Computed values

With PBE0, we obtain for Ga2SnGeS6 (Fdd2) a unit-cell edge length a of 7.241 Å, a b lattice parameter of 45.620 Å and a c-axis length of 11.980 Å. Experiment gives it a = 7.229, b = 45.366, c = 11.607 Å (298 K, diffraction, on the paper's own axes). Calculations on Pr2Te4O11 (C2/c) with revPBE+D3 yield a unit-cell edge length a of 12.762 Å, a b lattice parameter of 5.260 Å, a c-axis length of 16.302 Å and a unit cell parameter beta of 106.40 deg. With r2SCAN, we obtain for ferroelectric lithium tantalate a unit-cell edge length a of 5.137 Å and a c-axis length of 13.801 Å. In the lab, it shows a = 5.154, c = 13.781 Å (single crystal, 298 K, congruent composition). Calculations on orthorhombic lanthanum scandate (Pnma) with vdW-DF-cx yield a unit-cell edge length a of 5.770 Å, a b lattice parameter of 8.051 Å and a c-axis length of 5.652 Å. Experiment gives LaScO3 (Pnma) a = 5.791, b = 8.095, c = 5.68 Å (diffraction, on the paper's own axes).